Calculated properties

Crystal  Symmetry  Case  experiment  Method  Remark  Result
ordered Cd₀.₂Zn₀.₈O  No. 160  (0001) plane strained biaxially by +2%  -  MACE-MPA-0 (machine-learned potential)  -  energy relative to the unstrained cell 6.083 meV/atom; mean in-plane stress, positive in tension 3.617 GPa
Ti2SiGeO8  I-4m2  -  -  rVV10  -  volume 10 Å³/atom
AlCuNi₂  No. 47  -  -  DFT (PBEsol)  -  density of states within about 0.2 eV of the Fermi level 0.350 states/eV per atom; mean Fermi velocity 5.562 10⁵ m/s; shear modulus (Hill average) 75.43 GPa; Young's modulus (Hill average) 199.4 GPa; Drude plasma energy (mean over directions) 5.459 eV; resistivity times mean free path, ρλ (mean over directions) 10.64 10⁻¹⁶ Ω m²
HT-GePtTi  -  -  -  DFT-LDA  -  volume 15 Å³/atom
ordered K₀.₅Na₀.₅AgSe  No. 164  -  -  PBEsol+D3(BJ)  doubtful: it relaxed to a cell whose proportions differ from the given one's by over 8%  volume 22 Å³/atom
GaNiRu₂  No. 123  -  -  OFR2  -  energy of formation 0.0 eV/atom
α-cristobalite SiO2  P41212  -0.5% biaxial strain in the (001) plane  unstrained SiO2 (P42/mnm): optical gap = 8.75 eV (single crystal, 290 K, optical absorption threshold)  GW (G0W0 from HSE06)  -  computed smallest direct gap 9.200 eV
ordered KLiSe₀.₇₅S₀.₂₅  No. 107  -  -  HSE06@PBE  -  computed band gap 3.7 eV